Simulation summary

DFT (r2SCAN) predicts that WC-type NbN has a volume of 11 Å³/atom. Experiment gives NbN (P-6m2) a volume of 10.44 Å³/atom (diffraction).
DFT (r2SCAN) gives Pt2Si in I4/mmm a volume of 15 Å³/atom. As measured, Pt2Si (I4/mmm) has a volume of 15.49 Å³/atom (diffraction).